Computed values

Crystal  Space group  System  observed  Theory  Remark  Result
SrAu2In (10-10)  P63/mmc, hexagonal  8.3 Å thin film  -  PBEsol  -  density of states within about 0.2 eV of the Fermi energy 0.551 states/eV per atom
Hf3ZrS8  Cm  -  -  r2SCAN+D3(BJ)  -  energy of mixing ΔE_mix (reference states: ZrS2 and HfS2, both in space group P63mc) 0.799 meV/atom
BiTe2  C2/m, monoclinic  ultrathin sheet, number of layers: 2  -  r2SCAN+D3(BJ)  -  me* 0.40 m_0
anticotunnite lithium sulphide  -  -  Li2S (Fm-3m): volume = 15.62 Å³/atom (diffraction)  HSE06  -  mean atomic volume 14 Å³/atom
Fe6Ga (0001)  R-3m, rhombohedral  17.1 Å thin film  -  r2SCAN+rVV10  doubtful: it includes the strain energy of another functional's geometry  surface formation energy 3.2 J/m2
CsScHgF6  P312  neutral O interstitial, 27-atom cell  -  r2SCAN  -  displacement d_max of the most displaced host atom 1.289 angstrom
normal spinel nickel aluminum oxide  -  Mo-for-Ni substitution (Mo_Ni), on 1 of 4 sublattice sites  -  PBEsol  -  density of states within about 0.4 eV of the Fermi energy 0.398 states/eV per atom; spin polarization near EF -91.90 %; cell spin magnetic moment 6 Bohr magnetons
SbAlTe3 (001)  P-1, triclinic  21.5 Å thin film  -  r2SCAN  doubtful: the gap is so narrow that the bands may be crossed or inverted  theoretical lowest direct band-gap energy E_dir 0.030 eV
BaPtO3  P63mc  -  -  r2SCAN  -  formation energy per atom -1.7 eV atom⁻¹
Mg14CuAl  P-6m2, hexagonal  neutral antisite Al on the Mg sublattice (Al_Mg) (next to 12 Mg), 48-atom host supercell  -  MS0  -  density of states within about 0.4 eV of the Fermi energy 0.323 states/eV per atom
Ir3Se2Te4  C2/m, monoclinic  -  -  r2SCAN  -  mean atomic volume 23 Å³/atom
Zr3InCN  P-3m1, trigonal  neutral antisite Zr on the In sublattice (Zr_In), 36-atom host supercell  -  HSE06  -  density of states within about 0.4 eV of the Fermi energy 0.341 states/eV per atom
Y3Pt2Zn9  C2/m, monoclinic  -  -  vdW-DF  -  density of states within about 0.4 eV of the Fermi energy 0.476 states/eV per atom
Pd3Au4 (010)  Immm, orthorhombic  7.9 Å thin film  -  HSE06  -  work function φ 5.1 eV
Fe3Co5Pd2  P3m1, trigonal  -  -  rev-vdW-DF2  -  density of states within about 0.4 eV of the Fermi energy 1.309 states/eV per atom; spin polarization near EF -41.75 %; maximum site-projected spin moment 2.594 Bohr magnetons
PdV2S2Se4  C2/m  neutral V vacancy, 27-atom cell, from the pure elements  -  r2SCAN+rVV10  -  formation energy 4.7 eV